Simulation summary

## monoclinic InSb3SeTe5 (Pm)
PET-OMat-S+D3(BJ) (machine-learned potential) results
volume per atom: 30.2 Å3/atom

## orthorhombic HgMgTe3Zn (Pmm2)
DFT (r2SCAN) results
E_form: -0.59 eV per atom

## MgAgInTe3 (Cm)
SCAN results
CBM effective mass: 0.11 m_e

## tetragonal GeMgN2 (I-42d), under 3 GPa
HSE06+BSE results
BSE refractive index at 589 nm: 2.297

## rhombohedral AgF3Mg (R-3)
mTASK results
theoretical VBM–CBM gap: 3.96 eV

## Rh6Cu3SnSi2 (Immm)
DFT (r2SCAN) results
volume per atom: 13.2 Å3/atom

## rhombohedral AgCl6InLi2 (R3)
DFT (PBEsol) results
minimum optical phonon frequency ω_min at the Γ point (imaginary modes negative): 40.68 cm^-1
orientationally averaged electronic relative permittivity εr,∞: 3.811
directionally averaged long-wavelength refractive index: 1.952

## cubic MnRhSnTi (F-43m)
DFT (r2SCAN) results
volume per atom: 14.7 Å3/atom

## tetragonal GeMg2N4Si (I-4)
GLLB-SC results
theoretical smallest valence-to-conduction band gap at the same k-point: 5.921 eV

## monoclinic AlAs3N3Sb (Cm)
hybrid DFT (HSE06) results
remark: doubtful: the gap is so narrow that the bands may be crossed or inverted
theoretical smallest valence-to-conduction band gap at the same k-point: 0.489 eV

## tetragonal SnZr2 (I4/mcm)
DFT (LDA) results
E_form: -0.50 eV per atom

## triclinic O12Sc5WY (P1), (001) in-plane biaxial strain of -1%
DFT (PBEsol) results
theoretical smallest valence-to-conduction band gap at the same k-point: 3.304 eV

## rhombohedral Al2BGa4Sb7 (R3m)
hybrid DFT (HSE06) results
remark: doubtful: it includes the strain energy of another functional's geometry
E_form: -0.09 eV per atom

## rhombohedral CrF6Zn (R-3), uniaxial [0001] strain of -2.4%
HISS results
volume per atom: 12.8 Å3/atom

## cubic Ca3InN (Pm-3m)
rev-vdW-DF2 results
volume per atom: 23.6 Å3/atom

## BaCaBiPO6 (R3)
hybrid DFT (HSE06) results
remark: doubtful
CBM effective mass: 0.50 m_e

## tetragonal MgO3Zn2 (I4/mmm), (001) in-plane biaxial strain of +1.5%
DFT (PBEsol) results
theoretical VBM–CBM gap: 1.53 eV
measured: MgO3Zn2 (alloy, P63mc): band gap = 3.99 eV (film, optical transmission)

## orthorhombic AsAuKRb (Amm2)
DFT (r2SCAN) results
energy relative to the P21/m phase: 4.71 meV atom⁻¹

## Pb2GeSi9 (P3m1)
HSE12 results
theoretical VBM–CBM gap: 0.00 eV

## monoclinic Co2MoTa2V (C2/m)
PET-OMat-S (machine-learned potential) results
incompressibility: 206 GPa

## Sc2In3GaN6 (C2/m)
DFT (r2SCAN) results
volume per atom: 11.7 Å3/atom

## monoclinic HfO8Si3 (C2/m)
DFT (r2SCAN) results
mean Hf-site bond distance (CN = 6): 2.032 Å

## PbNb2O6 (C2/m)
SOGGA results
volume per atom: 14.6 Å3/atom
measured: PbNb2O6 (R3m): volume = 13.62 Å³/atom (diffraction)

## tetragonal HgSeSn4Te4 (I4mm)
DFT (r2SCAN) results
mass density: 6.792 g/cc
mean nearest-neighbor separation: 2.993 Å
length of lattice vector a: 4.379 Å
c-axis lattice parameter: 32.25 Å
mean Hg-site bond distance (CN = 6): 3.173 Å